Cd5ZnS5Te [Cm] was studied in DFT (PBEsol), where its lowest Γ-point phonon frequency excluding acoustic modes (imaginary reported as negative) equals -48.49 cm^-1.
Zr6C5 [C2/m] was studied in MACE-MPA-0 (machine-learned potential), where its lowest Γ-point phonon frequency excluding acoustic modes (imaginary reported as negative) equals 170.9 cm^-1.
Within DFT (PBEsol), VSi2 [Cmcm] (on the lattice of TiSi2) is found to have a lowest Γ-point phonon frequency excluding acoustic modes (imaginary reported as negative) of 127.6 cm^-1.
Within r2SCAN meta-GGA, GaAlN2 [R-3m] (6 GPa) is found to have a lowest Γ-point phonon frequency excluding acoustic modes (imaginary reported as negative) of 204.6 cm^-1.
K2YO6I [Fm-3m] (+3% equibiaxial strain in (001)) was studied in r2SCAN meta-GGA, where its lowest Γ-point phonon frequency excluding acoustic modes (imaginary reported as negative) equals 104.0 cm^-1.
SiP [R-3m] (at 4.5 GPa) was studied in DFT-LDA, where its lowest Γ-point phonon frequency excluding acoustic modes (imaginary reported as negative) equals 97.93 cm^-1.
Cd4Cu [I4/mmm] (at the lattice parameters of Au4Cu) was studied in DFT (PBEsol), where its lowest Γ-point phonon frequency excluding acoustic modes (imaginary reported as negative) equals 68.21 cm^-1.
Na2GeN2 [I4/mmm] was studied in DFT (PBEsol), where its lowest Γ-point phonon frequency excluding acoustic modes (imaginary reported as negative) equals 96.50 cm^-1.
Within PET-OMAD-S (machine-learned potential), Cu2HgGeSe2Te2 [Fmm2] (-0.8% equibiaxial strain in (010)) is found to have a lowest Γ-point phonon frequency excluding acoustic modes (imaginary reported as negative) of 29.97 cm^-1.
V9Ti2Re [Cmmm] ((010) plane strained biaxially by +3%, remaining dimensions unchanged) was studied in DFT (PBEsol), where its lowest Γ-point phonon frequency excluding acoustic modes (imaginary reported as negative) equals 127.5 cm^-1.
Within SevenNet-0+D3(BJ) (machine-learned potential), Hf2ZrTiS4Se4 [C2/m] is found to have a lowest Γ-point phonon frequency excluding acoustic modes (imaginary reported as negative) of 54.37 cm^-1.
InGa3Sb4 [P-43m] was studied in DFT (PBEsol), where its lowest Γ-point phonon frequency excluding acoustic modes (imaginary reported as negative) equals 42.61 cm^-1, its Tr(κ_L)/3 at room temperature equals 14.42 W m-1 K-1 and its isotopically pure lattice thermal conductivity κ_pure at room temperature, averaged over x, y and z equals 14.57 W m-1 K-1.
HgO [P3221] (+2.4% uniaxial strain along [0001], other dimensions held) was studied in rVV10, where its lowest Γ-point phonon frequency excluding acoustic modes (imaginary reported as negative) equals 34.59 cm^-1.
Within r2SCAN meta-GGA, V5Ni [P2/m] (+1% equibiaxial strain in (001)) is found to have a lowest Γ-point phonon frequency excluding acoustic modes (imaginary reported as negative) of 141.2 cm^-1.
Within DFT (PBEsol), YNiGe2 [R-3m] is found to have a lowest Γ-point phonon frequency excluding acoustic modes (imaginary reported as negative) of 140.2 cm^-1, a phonon contribution to the basal-plane electrical resistivity at room temperature of 16.89 μΩ·cm, a phonon-limited resistivity along the c axis at room temperature of 18.21 μΩ·cm, an electron-phonon coupling parameter of 0.267 and an electronic mean free path ℓ at room temperature of 10.99 nm.
Within MACE-MPA-0 (machine-learned potential), Ba2Bi3 [Immm] is found to have a lowest Γ-point phonon frequency excluding acoustic modes (imaginary reported as negative) of 40.73 cm^-1.
Within rVV10, Pb3Zn2Se5 [R3m] (+2% biaxial strain in the (0001) plane) is found to have a lowest Γ-point phonon frequency excluding acoustic modes (imaginary reported as negative) of 18.28 cm^-1.
Within r2SCAN+rVV10, Zr2S3Te [P3m1] is found to have a lowest Γ-point phonon frequency excluding acoustic modes (imaginary reported as negative) of 26.26 cm^-1.
Within SevenNet-0 (machine-learned potential), MgTiPt6 [P4/mmm] is found to have a lowest Γ-point phonon frequency excluding acoustic modes (imaginary reported as negative) of 60.30 cm^-1.
iron disilicide [P4/mmm] was studied in DFT-LDA, where its lowest Γ-point phonon frequency excluding acoustic modes (imaginary reported as negative) equals 233.8 cm^-1.
Within DFT (PBEsol), Al4N3P [Pm] (-1.5% equibiaxial strain in (001)) is found to have a lowest Γ-point phonon frequency excluding acoustic modes (imaginary reported as negative) of 146.0 cm^-1.
SnGeSi4 [P3m1] was studied in r2SCAN meta-GGA, where its lowest Γ-point phonon frequency excluding acoustic modes (imaginary reported as negative) equals 63.87 cm^-1, its Tr(κ_L)/3 at room temperature equals 49.20 W m-1 K-1, its basal-plane (⊥ c) lattice thermal conductivity at room temperature equals 56.40 W m-1 K-1, its κ_L,c(300 K) equals 34.80 W m-1 K-1 and its isotopically pure lattice thermal conductivity κ_pure at room temperature, averaged over x, y and z equals 59.51 W m-1 K-1.
ScPdAs [F-43m] was studied in DFT (PBEsol), where its lowest Γ-point phonon frequency excluding acoustic modes (imaginary reported as negative) equals 184.6 cm^-1 and its linear birefringence (e-ray index minus o-ray index) equals 0.000.
Within PET-MAD-S 1.6+D3(BJ) (machine-learned potential), RbMg4Sb3 [P4/mmm] (4 GPa) is found to have a lowest Γ-point phonon frequency excluding acoustic modes (imaginary reported as negative) of 70.41 cm^-1.
Within r2SCAN meta-GGA, Ru2NiAl3 [P-3m1] (+4.5% equibiaxial strain in (0001)) is found to have a lowest Γ-point phonon frequency excluding acoustic modes (imaginary reported as negative) of 160.0 cm^-1.
Within DFT-LDA, RbNa2P [R-3m] is found to have a lowest Γ-point phonon frequency excluding acoustic modes (imaginary reported as negative) of 67.03 cm^-1.
Ni2Fe3 [Immm] was studied in MEAM (force field), where its lowest Γ-point phonon frequency excluding acoustic modes (imaginary reported as negative) equals -48.62 cm^-1.
Mg3Zn2O5 [C2/m] was studied in rigid-ion Morse (force field), where its lowest Γ-point phonon frequency excluding acoustic modes (imaginary reported as negative) equals 147.4 cm^-1.
Within r2SCAN meta-GGA, Zn2SSe [Pmm2] is found to have a lowest Γ-point phonon frequency excluding acoustic modes (imaginary reported as negative) of 51.36 cm^-1, a Tr(κ_L)/3 at room temperature of 14.68 W m-1 K-1 and an isotopically pure lattice thermal conductivity κ_pure at room temperature, averaged over x, y and z of 15.28 W m-1 K-1.
magnesium orthogermanate [Imma] (12 GPa) was studied in r2SCAN meta-GGA, where its lowest Γ-point phonon frequency excluding acoustic modes (imaginary reported as negative) equals 166.0 cm^-1, its direction-averaged optical dielectric constant equals 3.128 and its isotropically averaged refractive index n(λ → ∞) equals 1.769. As measured, Mg2GeO4 (Fd-3m) at ambient pressure has a refractive index of 1.769 (powder, at 589 nm, grain immersion in white light).
Ba4Hf3PbO12 [P4/mmm] was studied in MACE-MPA-0 (machine-learned potential), where its lowest Γ-point phonon frequency excluding acoustic modes (imaginary reported as negative) equals 49.23 cm^-1.
Within HSE06 hybrid DFT, Ti2CuGe [P4/mmm] is found to have a lowest Γ-point phonon frequency excluding acoustic modes (imaginary reported as negative) of 127.5 cm^-1.